DFT results

According to sX-LDA, Sc2InTe (space group P63/mmc) (on the lattice of Sc2InSe) has a computed band gap of 0.00 eV.

According to DFT (PBEsol), trigonal F6InMnV (space group #149) (-3.6% uniaxial strain along [11-20]) has a magnetization M of 0.78 μ_B/atom.

According to HLE17, BaS (space group Pm-3m) (at 1.5 GPa) has an electron band mass of 0.46 m_e.

According to DFT (PBEsol), GdSbO4 (space group P2/c) has a compression modulus of 130 GPa.

According to rigid-ion Morse (force field), Li2SnO3 (space group Cmc21) has a softest optical mode frequency at q = 0 (negative if unstable) of 46.58 cm⁻¹.

At the r2SCAN+rVV10 level, monoclinic FeIO (space group #13) shows a cell volume per atom of 20.4 Å3/atom.

According to DFT (PBEsol), Zr2VAl3 (space group R-3m) (spins alternating (10-11) planes) has a cell volume per atom of 17.3 Å3/atom.

According to DFT (PBEsol), monoclinic Co2Fe2Pd (space group #12) has a formation energy of 0.05 eV atom⁻¹.

At the DFT (PBEsol) level, rhombohedral Nb4Ta3 (space group #160) (on the lattice of Ta3Mo4) shows an average DOS within approximately ±0.2 eV of the Fermi level of 1.295 states/eV per atom.

At the MACE-MPA-0 (machine-learned potential) level, monoclinic Ba2Lu2O5 (space group #12) shows a formation energy of -3.25 eV atom⁻¹.

At the r2SCAN meta-GGA level, orthorhombic Ag3Br6Rb (space group #65) shows a cell volume per atom of 30.7 Å3/atom.

At the r2SCAN meta-GGA level, monoclinic BaCaGeS4 (space group #11) (-2% uniaxial strain along [100]) shows a reciprocal of the direction-averaged inverse hole effective mass of 0.794 m_e, a total energy per atom referenced to zero strain of 1.817 meV per atom and a longitudinal stress in uniaxial tension (+) or compression (−) of -1.054 GPa.

At the HSE06+D3(BJ) level, XeBr4 (space group I4/m) (at 4 GPa) shows a computed smallest valence-to-conduction band gap at the same k-point of 1.587 eV.

According to DFT (PBEsol), Ca3Al2P4 (space group C2/c) has a computed smallest valence-to-conduction band gap at the same k-point of 1.105 eV.

At the r2SCAN meta-GGA level, tetragonal Co4Ti5W (space group #123) (at 2.5 GPa) shows a computed band gap of 0.00 eV.

When IrGe (Pnma) is measured, the volume is 15.37 Å³/atom (diffraction). At the r2SCAN meta-GGA level, IrGe (space group P63/mmc) shows a cell volume per atom of 16.2 Å3/atom.

According to HSE06 hybrid DFT, orthorhombic ordered Ba0.5Sr0.5CaZnN2 (space group #38) has a computed smallest valence-to-conduction band gap at the same k-point of 1.418 eV.

At the r2SCAN meta-GGA level, trigonal IKO6Pt (space group #149) shows a softest optical mode frequency at q = 0 (negative if unstable) of 109.6 cm⁻¹.

According to PET-OMat-S (machine-learned potential), rhombohedral CoFe4In2 (space group #166) (-0.75% uniaxial strain along [0001]) has a cell volume per atom of 13.9 Å3/atom.

According to HSE06 hybrid DFT, tetragonal Fe5Te4 (space group #87) has a computed band gap of 0.00 eV.

At the DFT-LDA level, BaMnSb2O8 (space group C2/m) (spins up-up-down) shows a magnetization M of 0.08 μ_B/atom.

According to r2SCAN+D3(BJ), Mg2ScAs2 (space group P-3m1) has a cell volume per atom of 20.4 Å3/atom.

At the DFT (PBEsol) level, SrSb4 (space group P21/c) shows a calculated density of 4.977 g/cm^3, an avg. NN distance rNN of 2.901 Å, an a-axis lattice constant of 6.302 Å, a unit cell dimension b of 6.246 Å, a unit-cell edge length c of 9.787 Å and a conventional unit-cell parameter β of 95.46 °.

At the PET-OMat-S (machine-learned potential) level, tetragonal As5GaSb4 (space group #82) (remark: without LO-TO splitting) shows a maximum zone-center phonon frequency (no LO-TO splitting) of 211 cm⁻¹.

At the HSE06 hybrid DFT level, a free-standing 2D crystal of tungsten disulfide (WS2) shows a computed smallest valence-to-conduction band gap at the same k-point of 2.249 eV.

According to SG4, hexagonal NiSiZr (space group #189) has a softest optical mode frequency at q = 0 (negative if unstable) of 124.0 cm⁻¹.

According to DFT-LDA, CoI3 (space group C2/m) (-1.6% uniaxial strain along [010]) (remark: doubtful) has an electron band mass of 0.96 m_e.

At the vdW-DF-cx level, rhombohedral NOZr6 (space group #148) shows an average DOS within approximately ±0.2 eV of the Fermi level of 0.655 states/eV per atom.

At the DFT (PBEsol) level, orthorhombic NiSi2Ti (space group #47) (on the lattice of TiPtSi2) shows an avg. NN distance rNN of 2.599 Å and a mean bond length between the Ni site and its 12 nearest neighbours of 2.712 Å.

According to BEEF-vdW, rhombohedral AlIn6Sb7 (space group #160) (-0.75% uniaxial strain along [1-100]) has a total energy per atom referenced to zero strain of 0.299 meV per atom and a longitudinal stress in uniaxial tension (+) or compression (−) of -0.359 GPa.

At the HSE06 hybrid DFT level, rhombohedral AcBiCd2O6 (space group #146) (R3 order with 62% unlike pairs) shows a total energy with respect to the R3 configuration with 71% unlike-atom pairs of -1.975 meV per atom.

At the WC level, monoclinic Se6Sr3W (space group #12) shows an average DOS within approximately ±0.2 eV of the Fermi level of 0.258 states/eV per atom.